First-principles data

Task: estimate the MEAM (force field) result for MnFe4Co3 in Cmm2.
Answer: G_Hill 68.48 GPa, Young's modulus (Voigt–Reuss–Hill average) 183.6 GPa, Poisson's ratio (Voigt–Reuss–Hill average) 0.340, polycrystalline longitudinal sound velocity 5.872 km/s, shear sound speed (polycrystalline) 2.890 km/s and Debye temperature from elastic constants 427.8 K

Q: What does PET-MAD-S 1.6 (machine-learned potential) give for wurtzite beryllium selenide?
A: The G_Hill is 53.01 GPa, the Young's modulus (Voigt–Reuss–Hill average) is 129.3 GPa, the elastic stiffness coefficient c11 is 155.1 GPa, the elastic stiffness coefficient c12 is 45.58 GPa, the elastic stiffness coefficient c13 is 28.83 GPa and the elastic stiffness coefficient c33 is 174.9 GPa.

Q: What does PET-MAD-S 1.6 (machine-learned potential) give for AgAl3 in Pm-3m (on the lattice of CuAl3)?
A: The G_Hill is 57.79 GPa, the Young's modulus (Voigt–Reuss–Hill average) is 154.4 GPa, the elastic stiffness coefficient c11 is 238.7 GPa, the elastic stiffness coefficient c12 is 115.5 GPa, the elastic stiffness coefficient c44 is 55.39 GPa and the Poisson's ratio (Voigt–Reuss–Hill average) is 0.336.

Q: What does MACE-MPA-0 (machine-learned potential) give for trigonal MnTaP₂ in P-3m1, trigonal?
A: The G_Hill is 84.37 GPa, the Young's modulus (Voigt–Reuss–Hill average) is 214.7 GPa, the elastic stiffness coefficient c11 is 215.5 GPa, the elastic stiffness coefficient c12 is 105.0 GPa, the elastic stiffness coefficient c13 is 133.0 GPa and the elastic stiffness coefficient c33 is 260.2 GPa.

Q: What does PET-OMat-S (machine-learned potential) give for ZrAs in Fm-3m?
A: The G_Hill is 43.99 GPa, the Young's modulus (Voigt–Reuss–Hill average) is 117.9 GPa, the relative energy E_rel (reference: P63/mmc structure) is 61.79 meV per atom, the Poisson's ratio (Voigt–Reuss–Hill average) is 0.340, the polycrystalline longitudinal sound velocity is 5.184 km/s and the shear sound speed (polycrystalline) is 2.554 km/s.

Task: estimate the PET-OMat-S (machine-learned potential) result for orthorhombic ordered Ge₀.₁₂₅Si₀.₈₇₅ in Amm2, orthorhombic.
Answer: G_Hill 58.45 GPa, Young's modulus (Voigt–Reuss–Hill average) 142.3 GPa, Poisson's ratio (Voigt–Reuss–Hill average) 0.217, Vickers hardness (empirical model) 8.826 GPa, polycrystalline longitudinal sound velocity 7.753 km/s and shear sound speed (polycrystalline) 4.661 km/s

Q: What does MACE-MPA-0 (machine-learned potential) give for trigonal MoSi₄C₅ in P3m1, trigonal?
A: The G_Hill is 122.2 GPa, the Young's modulus (Voigt–Reuss–Hill average) is 303.1 GPa, the elastic stiffness coefficient c11 is 376.4 GPa, the elastic stiffness coefficient c12 is 101.2 GPa, the elastic stiffness coefficient c13 is 96.44 GPa and the elastic stiffness coefficient c33 is 411.3 GPa.

Task: estimate the EAM (force field) result for monoclinic PtNiCo₂ in C2/m, monoclinic.
Answer: G_Hill 57.21 GPa, Young's modulus (Voigt–Reuss–Hill average) 156.2 GPa, Poisson's ratio (Voigt–Reuss–Hill average) 0.365, polycrystalline longitudinal sound velocity 4.530 km/s, shear sound speed (polycrystalline) 2.085 km/s and Debye temperature from elastic constants 307.9 K

Q: What does PBE give for orthorhombic ordered In₀.₅Ga₀.₅As₀.₅P₀.₅ in Pmm2, orthorhombic?
A: The G_Hill is 34.60 GPa and the Young's modulus (Voigt–Reuss–Hill average) is 86.82 GPa.

Q: What does PET-OMat-S (machine-learned potential) give for orthorhombic Nb₃Mo₃RhAl in Pmm2, orthorhombic?
A: The G_Hill is 90.35 GPa, the Young's modulus (Voigt–Reuss–Hill average) is 235.6 GPa, the Poisson's ratio (Voigt–Reuss–Hill average) is 0.303, the polycrystalline longitudinal sound velocity is 6.026 km/s, the shear sound speed (polycrystalline) is 3.201 km/s and the Debye temperature from elastic constants is 419.2 K.

Q: What does PET-OMat-S (machine-learned potential) give for rhombohedral ordered Sn₀.₁Ge₀.₇Si₀.₂ in R3m, rhombohedral?
A: The G_Hill is 39.91 GPa, the Young's modulus (Voigt–Reuss–Hill average) is 97.11 GPa, the elastic stiffness coefficient c11 is 114.7 GPa, the elastic stiffness coefficient c12 is 29.60 GPa, the elastic stiffness coefficient c13 is 24.59 GPa and the elastic stiffness coefficient c33 is 127.5 GPa.

Q: What does MACE-MPA-0 (machine-learned potential) give for antiperovskite La₃InO in Pm-3m, cubic?
A: The G_Hill is 37.19 GPa, the Young's modulus (Voigt–Reuss–Hill average) is 94.50 GPa, the elastic stiffness coefficient c11 is 120.5 GPa, the elastic stiffness coefficient c12 is 42.63 GPa, the elastic stiffness coefficient c44 is 36.07 GPa and the Poisson's ratio (Voigt–Reuss–Hill average) is 0.270.

Q: What does PET-OMat-S (machine-learned potential) give for Sc2TiS4Cl2 in I4/mmm?
A: The G_Hill is 21.81 GPa, the Young's modulus (Voigt–Reuss–Hill average) is 55.94 GPa, the elastic stiffness coefficient c11 is 88.31 GPa, the elastic stiffness coefficient c12 is 38.62 GPa, the elastic stiffness coefficient c13 is 12.09 GPa and the elastic stiffness coefficient c33 is 86.68 GPa.

Task: estimate the PET-OMat-S (machine-learned potential) result for monoclinic Hf₆CoNi₃Si₆ in Cm, monoclinic.
Answer: G_Hill 84.57 GPa, Young's modulus (Voigt–Reuss–Hill average) 216.9 GPa, Poisson's ratio (Voigt–Reuss–Hill average) 0.282, polycrystalline longitudinal sound velocity 5.271 km/s, shear sound speed (polycrystalline) 2.902 km/s and Debye temperature from elastic constants 388.4 K

Task: estimate the PBE+D3(BJ) result for Hf2ZrSSe5 in P3m1.
Answer: G_Hill 27.22 GPa, Young's modulus (Voigt–Reuss–Hill average) 65.77 GPa, elastic stiffness coefficient c11 122.9 GPa, elastic stiffness coefficient c12 24.29 GPa and elastic stiffness coefficient c13 9.21 GPa

Task: estimate the MACE-MPA-0 (machine-learned potential) result for tetragonal WHfS₄ in I-4, tetragonal.
Answer: G_Hill 7.80 GPa, Young's modulus (Voigt–Reuss–Hill average) 20.69 GPa, elastic stiffness coefficient c11 32.57 GPa, elastic stiffness coefficient c12 10.87 GPa, elastic stiffness coefficient c13 16.02 GPa and elastic stiffness coefficient c33 26.74 GPa

Q: What does PBEsol give for PbZrO2Se in P4/mmm (on the lattice of BaZrO2Se)?
A: The G_Hill is 48.98 GPa, the Young's modulus (Voigt–Reuss–Hill average) is 125.0 GPa, the elastic stiffness coefficient c11 is 204.6 GPa, the elastic stiffness coefficient c12 is 78.95 GPa and the elastic stiffness coefficient c13 is 24.98 GPa.

Q: What does SevenNet-0+D3(BJ) (machine-learned potential) give for trigonal ordered Al₀.₅In₀.₅GaO₃ in P-3m1, trigonal?
A: The G_Hill is 65.96 GPa, the Young's modulus (Voigt–Reuss–Hill average) is 176.9 GPa, the elastic stiffness coefficient c11 is 265.6 GPa, the elastic stiffness coefficient c12 is 178.1 GPa, the elastic stiffness coefficient c13 is 123.3 GPa and the elastic stiffness coefficient c33 is 291.0 GPa.

Q: What does PBEsol give for trigonal zinc tin nitride in P3m1, trigonal?
A: The G_Hill is 60.10 GPa, the Young's modulus (Voigt–Reuss–Hill average) is 157.8 GPa, the elastic stiffness coefficient c11 is 238.1 GPa, the elastic stiffness coefficient c12 is 112.8 GPa, the elastic stiffness coefficient c13 is 81.53 GPa and the elastic stiffness coefficient c33 is 240.5 GPa.

Task: estimate the GFN1-xTB (tight binding) result for cubic wolfram in Fm-3m, cubic (remark: doubtful: the cell is unstable against strain in DFT).
Answer: G_Hill 35.39 GPa, Young's modulus (Voigt–Reuss–Hill average) 102.0 GPa, elastic stiffness coefficient c11 295.8 GPa, elastic stiffness coefficient c12 282.1 GPa and elastic stiffness coefficient c44 87.94 GPa
In the lab, W (Im-3m) shows a shear modulus of 160.6 GPa (293 K) and a Young's modulus of 400 GPa (bulk).

Task: estimate the MACE-MPA-0 (machine-learned potential) result for monoclinic Ga₆P₅As in Cm, monoclinic.
Answer: G_Hill 35.04 GPa and Young's modulus (Voigt–Reuss–Hill average) 90.89 GPa

Task: estimate the rigid-ion Morse (force field) result for GeSn3O8 in P-4m2.
Answer: G_Hill 69.50 GPa, Young's modulus (Voigt–Reuss–Hill average) 184.9 GPa, Poisson's ratio (Voigt–Reuss–Hill average) 0.330, polycrystalline longitudinal sound velocity 6.669 km/s, shear sound speed (polycrystalline) 3.357 km/s and Debye temperature from elastic constants 483.0 K

Q: What does SevenNet-l3i5 (machine-learned potential) give for monoclinic YSc₆GaN₈ in Pm, monoclinic?
A: The G_Hill is 115.0 GPa and the Young's modulus (Voigt–Reuss–Hill average) is 286.2 GPa.

Task: estimate the Stillinger-Weber (force field) result for tetragonal Cd₃SeTe₂ in I-4m2, tetragonal.
Answer: G_Hill 22.72 GPa, Young's modulus (Voigt–Reuss–Hill average) 58.51 GPa, elastic stiffness coefficient c11 77.94 GPa, elastic stiffness coefficient c12 25.41 GPa, elastic stiffness coefficient c13 34.09 GPa and elastic stiffness coefficient c33 70.10 GPa

Task: estimate the MACE-MPA-0 (machine-learned potential) result for rhombohedral InAlO₃ in R32, rhombohedral.
Answer: G_Hill 86.38 GPa, Young's modulus (Voigt–Reuss–Hill average) 224.4 GPa, elastic stiffness coefficient c11 331.6 GPa, elastic stiffness coefficient c12 156.4 GPa, elastic stiffness coefficient c13 109.3 GPa and elastic stiffness coefficient c33 277.5 GPa

Q: What does GFN1-xTB (tight binding) give for diamond cubic Si in Fd-3m?
A: The G_Hill is 47.10 GPa, the Young's modulus (Voigt–Reuss–Hill average) is 119.1 GPa, the elastic stiffness coefficient c11 is 129.4 GPa, the elastic stiffness coefficient c12 is 61.32 GPa, the elastic stiffness coefficient c44 is 58.53 GPa and the Poisson's ratio (Voigt–Reuss–Hill average) is 0.264.
Experimentally, it has a shear modulus of 66.6 GPa (isotropic aggregate from single-crystal elastic constants), a Young's modulus of 169 GPa (diamond, 298 K, in the (111) plane), a C11 of 165.6 GPa (298 K), a C12 of 63.9 GPa (cubic, single crystal, 298 K), a C44 of 80 GPa (single crystal, 300 K) and a Poisson's ratio of 0.223 (isotropic average of measured elastic constants).

Task: estimate the PET-OMat-S (machine-learned potential) result for rhombohedral ordered GaP₀.₅As₀.₂₅Sb₀.₂₅ in R3m, rhombohedral.
Answer: G_Hill 36.26 GPa, Young's modulus (Voigt–Reuss–Hill average) 90.19 GPa, elastic stiffness coefficient c11 110.2 GPa, elastic stiffness coefficient c12 32.66 GPa, elastic stiffness coefficient c13 29.29 GPa and elastic stiffness coefficient c33 125.3 GPa

Task: estimate the PET-MAD-S 1.6 (machine-learned potential) result for K2Ge2PSb in P3m1.
Answer: G_Hill 18.73 GPa, Young's modulus (Voigt–Reuss–Hill average) 47.14 GPa, elastic stiffness coefficient c11 64.63 GPa, elastic stiffness coefficient c12 22.77 GPa, elastic stiffness coefficient c13 19.47 GPa and elastic stiffness coefficient c33 45.12 GPa

Q: What does EAM (force field) give for trigonal PtAg₅ in P-3m1, trigonal?
A: The G_Hill is 36.83 GPa, the Young's modulus (Voigt–Reuss–Hill average) is 100.1 GPa, the elastic stiffness coefficient c11 is 196.7 GPa, the elastic stiffness coefficient c12 is 102.9 GPa, the elastic stiffness coefficient c13 is 78.49 GPa and the elastic stiffness coefficient c33 is 163.6 GPa.

Task: estimate the PBE result for Ga2AlAs2Sb in I-4m2.
Answer: G_Hill 35.42 GPa, Young's modulus (Voigt–Reuss–Hill average) 87.96 GPa, elastic stiffness coefficient c11 111.5 GPa, elastic stiffness coefficient c12 19.68 GPa, elastic stiffness coefficient c13 39.97 GPa and elastic stiffness coefficient c33 88.54 GPa

Q: What does LDA give for orthorhombic ordered AgIn₀.₅Ga₀.₅Te₂ in Fmm2, orthorhombic?
A: The G_Hill is 15.80 GPa, the Young's modulus (Voigt–Reuss–Hill average) is 43.02 GPa, the Poisson's ratio (Voigt–Reuss–Hill average) is 0.362, the polycrystalline longitudinal sound velocity is 3.431 km/s, the shear sound speed (polycrystalline) is 1.596 km/s and the Debye temperature from elastic constants is 171.3 K.

Q: What does PBEsol give for rhombohedral Y₃AlO₆ in R3, rhombohedral?
A: The G_Hill is 70.46 GPa, the Young's modulus (Voigt–Reuss–Hill average) is 183.3 GPa, the elastic stiffness coefficient c11 is 295.1 GPa, the elastic stiffness coefficient c12 is 147.8 GPa and the elastic stiffness coefficient c13 is 95.39 GPa.